monoclinic H₂CdGeO₄ in Pm by DFT-PBEsol => cell parameter a 4.575 Å, lattice parameter b 3.040 Å, cell length c 5.140 Å, density 5.837 g/cc, average nearest-neighbor distance 1.400 Å, β (conventional cell) 92.51 °
monoclinic In₈P₅As₃ in Pm, +2.4% uniaxial strain along [100] by DFT-PBE => cell parameter a 7.161 Å, lattice parameter b 8.484 Å, cell length c 7.357 Å, density 4.822 g/cc, average nearest-neighbor distance 2.602 Å, shortest center-to-vertex distance in the As coordination polyhedron 2.656 Å
monoclinic Pt₄Si₃Ge in Pm, +3% biaxial strain in the (001) plane by DFT-r2SCAN => cell parameter a 5.839 Å, lattice parameter b 3.732 Å, cell length c 5.850 Å, density 12.21 g/cc, average nearest-neighbor distance 2.428 Å, shortest center-to-vertex distance in the Pt coordination polyhedron 2.404 Å
tetragonal Sn₂PbSrO₆ in P4/mmm by DFT-r2SCAN => cell parameter a 4.074 Å, cell length c 8.149 Å, density 7.714 g/cc, average nearest-neighbor distance 2.203 Å
monoclinic VTaF in Cm by DFT (LDA) => cell parameter a 4.373 Å, lattice parameter b 3.059 Å, cell length c 5.823 Å, density 10.76 g/cc, average nearest-neighbor distance 2.113 Å, β (conventional cell) 96.17 °
orthorhombic NbBiSr₂O₆ in Pmm2, at 12 GPa by DFT-PBEsol => cell parameter a 4.011 Å, lattice parameter b 7.809 Å, cell length c 4.552 Å, density 6.675 g/cc, average nearest-neighbor distance 2.064 Å, shortest center-to-vertex distance in the Sr coordination polyhedron 2.381 Å
Ti2V2CN in C2/m, +0.5% biaxial strain in the (001) plane by DFT-r2SCAN => cell parameter a 9.137 Å, lattice parameter b 6.879 Å, cell length c 5.991 Å, density 5.249 g/cc, average nearest-neighbor distance 2.026 Å, shortest center-to-vertex distance in the N coordination polyhedron 1.997 Å
monoclinic WTiN in Cm by DFT-r2SCAN => cell parameter a 5.123 Å, lattice parameter b 8.887 Å, cell length c 4.777 Å, density 11.26 g/cc, average nearest-neighbor distance 2.077 Å, β (conventional cell) 90.24 °
monoclinic Mo₅W₃N₈ in C2/m, +1% uniaxial strain along [001] by DFT-r2SCAN => cell parameter a 12.44 Å, lattice parameter b 2.839 Å, cell length c 9.971 Å, density 11.78 g/cc, average nearest-neighbor distance 2.154 Å, shortest center-to-vertex distance in the W coordination polyhedron 2.149 Å
trigonal LiNaS₂ in P3m1 by DFT-PBEsol => cell parameter a 4.220 Å, cell length c 9.839 Å, density 2.058 g/cc, average nearest-neighbor distance 2.443 Å, shortest center-to-vertex distance in the Na coordination polyhedron 2.666 Å, d_max from Na to its first coordination shell 2.863 Å
hexagonal Sn₆Mn₆Hf in P6/mmm, +0.75% uniaxial strain along [0001] by DFT-PBEsol => cell parameter a 5.308 Å, cell length c 8.880 Å, density 9.352 g/cc, average nearest-neighbor distance 2.701 Å, shortest center-to-vertex distance in the Mn coordination polyhedron 2.654 Å, d_max from Mn to its first coordination shell 2.749 Å; vs experiment: unstrained Sn6Mn6Hf (P6/mmm): a = 5.449, c = 8.977 Å (300 K, neutron powder diffraction)
tetragonal ZrHfGe₂O₈ in I-4 by DFT-PBEsol => cell parameter a 4.860 Å, cell length c 10.50 Å, density 7.269 g/cc, average nearest-neighbor distance 1.839 Å, shortest center-to-vertex distance in the Hf coordination polyhedron 2.125 Å, d_max from Hf to its first coordination shell 2.246 Å
B2 IrAl in Pm-3m, at 3 GPa by DFT-r2SCAN => cell parameter a 2.982 Å, density 13.72 g/cc, average nearest-neighbor distance 2.583 Å, shortest center-to-vertex distance in the Al coordination polyhedron 2.583 Å, d_max from Al to its first coordination shell 2.583 Å, volumetric change -1.143 %; vs experiment: IrAl (Pm-3m) at ambient pressure: a = 2.987 Å; IrAl (Pm-3m) at ambient pressure: density 13.709 g/cm³ (X-ray)
Na6Mn2FeO6 in C2/c by PBE+U => cell parameter a 12.69 Å, lattice parameter b 11.95 Å, cell length c 6.176 Å, β (conventional cell) 117.7 °
cubic AlNiFeRu in F-43m, +1.6% uniaxial strain along [111] by DFT-PBE => cell parameter a 5.898 Å, density 7.857 g/cc, average nearest-neighbor distance 2.541 Å, shortest center-to-vertex distance in the Al coordination polyhedron 2.539 Å, d_max from Al to its first coordination shell 2.596 Å, average transverse strain -0.376 %
CoNi2Cu in I-4m2 by DFT-PBEsol => cell parameter a 3.463 Å, cell length c 7.078 Å, density 9.386 g/cc, average nearest-neighbor distance 2.449 Å
La2Cr2Fe15 in R-3m by DFT-PBE => cell parameter a 8.471 Å, cell length c 12.56 Å
trigonal HgCdS₂ in P3m1 by DFT-PBEsol => cell parameter a 4.150 Å, cell length c 6.750 Å, density 6.220 g/cc, average nearest-neighbor distance 2.534 Å, shortest center-to-vertex distance in the Hg coordination polyhedron 2.544 Å, d_max from Hg to its first coordination shell 2.552 Å
tetragonal ZrOS, +1% uniaxial strain along [110] by DFT-PBEsol => cell parameter a 3.583 Å, cell length c 6.311 Å, density 5.709 g/cc, average nearest-neighbor distance 2.357 Å, shortest center-to-vertex distance in the S coordination polyhedron 2.712 Å, d_max from S to its first coordination shell 3.008 Å; vs experiment: unstrained ZrOS (cubic, P213): density 4.87 g/cm³
B2 NiAl in Pm-3m, at 2.5 GPa by DFT-r2SCAN => cell parameter a 2.849 Å, density 6.155 g/cc, average nearest-neighbor distance 2.467 Å, shortest center-to-vertex distance in the Ni coordination polyhedron 2.467 Å, d_max from Ni to its first coordination shell 2.467 Å, volumetric change -1.363 %; vs experiment: NiAl (Pm-3m) at ambient pressure: a = 2.88 Å, density 5.9 g/cm³ (298 K)
rhombohedral AuRbC₂N₂ in R-3, +0.8% biaxial strain in the (0001) plane by DFT-PBE => cell parameter a 8.082 Å, cell length c 26.31 Å, density 3.359 g/cc, average nearest-neighbor distance 1.624 Å, shortest center-to-vertex distance in the Rb coordination polyhedron 3.059 Å, d_max from Rb to its first coordination shell 3.124 Å
orthorhombic Co₂LiNaO₄ in Pmm2 by DFT-PBEsol => cell parameter a 2.846 Å, lattice parameter b 3.878 Å, cell length c 6.840 Å, density 4.660 g/cc, average nearest-neighbor distance 1.933 Å, shortest center-to-vertex distance in the Na coordination polyhedron 2.153 Å
8H-ZnS in P63mc, -1.5% biaxial strain in the (0001) plane by DFT-PBEsol => cell parameter a 3.731 Å, cell length c 25.02 Å, density 4.292 g/cc, average nearest-neighbor distance 2.302 Å, shortest center-to-vertex distance in the S coordination polyhedron 2.302 Å, d_max from S to its first coordination shell 2.317 Å; vs experiment: unstrained ZnS (8H, P63mc): a = 3.82, c = 24.96 Å; unstrained ZnS (wurtzite, P63mc): density 4.088 g/cm³
ε-FeSi in P213 by DFT-PBEsol => cell parameter a 4.406 Å, density 6.518 g/cc, average nearest-neighbor distance 2.260 Å, minimum distance from Fe to any other atom 2.260 Å; vs experiment: a = 4.49 Å (cubic), density 6.09 g/cm³ (cubic)
W4PtSi7 in Amm2, at 4 GPa by DFT-r2SCAN => cell parameter a 9.127 Å, lattice parameter b 4.516 Å, cell length c 7.933 Å, density 11.45 g/cc, average nearest-neighbor distance 2.573 Å, avg. NN distance at the Pt site (10 neighbors) 2.644 Å
HfPtSe4 in P2/m, +1.6% biaxial strain in the (100) plane by PBE+D3(BJ) => cell parameter a 5.789 Å, lattice parameter b 3.802 Å, cell length c 6.207 Å, density 8.384 g/cc, average nearest-neighbor distance 2.581 Å, shortest center-to-vertex distance in the Pt coordination polyhedron 2.553 Å
tetragonal IrZr₂ in I4/mcm, -0.5% biaxial strain in the (001) plane by DFT-r2SCAN => cell parameter a 6.471 Å, cell length c 5.808 Å, density 10.23 g/cc, average nearest-neighbor distance 2.798 Å, shortest center-to-vertex distance in the Zr coordination polyhedron 2.798 Å, d_max from Zr to its first coordination shell 3.673 Å; vs experiment: unstrained IrZr2 (I4/mcm): a = 6.51 Å (polycrystal, powder X-ray diffraction)
hexagonal Mn₂SeTe in P-6m2, -1.2% uniaxial strain along [0001] by DFT-PBEsol => cell parameter a 3.819 Å, cell length c 6.142 Å, density 6.773 g/cc, average nearest-neighbor distance 2.654 Å, shortest center-to-vertex distance in the Mn coordination polyhedron 2.619 Å, d_max from Mn to its first coordination shell 2.828 Å
alpha-Ti by DFT-PBE => cell parameter a 2.938 Å, cell length c 4.653 Å, density 4.569 g/cc, average nearest-neighbor distance 2.879 Å, shortest center-to-vertex distance in the Ti coordination polyhedron 2.879 Å, d_max from Ti to its first coordination shell 2.938 Å; vs experiment: a = 2.95, c = 4.683 Å (α, hcp, commercially pure), density 4.51 g/cm³ (α, hexagonal close-packed, 298 K)
monoclinic Al₅In in C2/m, +3% uniaxial strain along [001] by DFT-PBE => cell parameter a 5.151 Å, lattice parameter b 8.838 Å, cell length c 5.151 Å, density 3.770 g/cc, average nearest-neighbor distance 2.897 Å, shortest center-to-vertex distance in the Al coordination polyhedron 2.863 Å
tetragonal ZnCs₃Cl₅ in I4/mcm, -1.5% uniaxial strain along [110] by DFT-PBEsol => cell parameter a 9.063 Å, cell length c 14.45 Å, density 3.589 g/cc, average nearest-neighbor distance 2.777 Å, shortest center-to-vertex distance in the Zn coordination polyhedron 2.254 Å, d_max from Zn to its first coordination shell 2.256 Å; vs experiment: unstrained ZnCs3Cl5 (I4/mcm): a = 9.242, c = 14.493 Å (292 K, diffraction)
rhombohedral MoW₄ in R-3m by DFT-PBEsol => cell parameter a 4.456 Å, cell length c 13.66 Å, density 17.63 g/cc, average nearest-neighbor distance 2.729 Å